Bi2Sb2Ga2Te9, Ge substituting for Sb (Ge_Sb) in a sheet, 1-in-4 replacement; HSE06 hybrid DFT; computed widest DOS gap near the Fermi level E_F 0.816 eV; computed gap between the highest occupied and lowest unoccupied levels 0.000 eV
CsClF6 in R-3m, S substituting for Cl (S_Cl), 1-in-4 replacement; r2SCAN meta-GGA; computed widest DOS gap near the Fermi level E_F 1.911 eV; computed gap between the highest occupied and lowest unoccupied levels 0.000 eV
AlB2P2As in P21, neutral B monovacancy (V_B) (next to 4 P), 48-site supercell; DFT-LDA; computed widest DOS gap near the Fermi level E_F 0.301 eV; computed gap between the highest occupied and lowest unoccupied levels 0.000 eV
wurtzite BeO in P63mc, Zn substituting for Be, 1 in 36; CAM-B3LYP; computed widest DOS gap near the Fermi level E_F 12.33 eV; computed gap between the highest occupied and lowest unoccupied levels 12.33 eV; vs measured: undoped BeO (wurtzite, P63mc): band gap = 10.6 eV
ordered In0.625Al0.375N in Pm, C substituting for N (C_N) (site 1 of 6), 1-in-16 replacement; HSE06 hybrid DFT; computed widest DOS gap near the Fermi level E_F 1.425 eV; computed gap between the highest occupied and lowest unoccupied levels 0.000 eV
CaMgAsO4F in C2/c; M05-2X; computed widest DOS gap near the Fermi level E_F 9.858 eV; computed gap between the highest occupied and lowest unoccupied levels 9.858 eV
CdCaI4 in C2/m; HSE06+SOC; computed widest DOS gap near the Fermi level E_F 3.015 eV; computed gap between the highest occupied and lowest unoccupied levels 3.015 eV
CrRbS2O8 in P-3, Se substituting for S (Se_S), 1-in-6 replacement; LDA+U; computed widest DOS gap near the Fermi level E_F 2.672 eV; computed gap between the highest occupied and lowest unoccupied levels 2.672 eV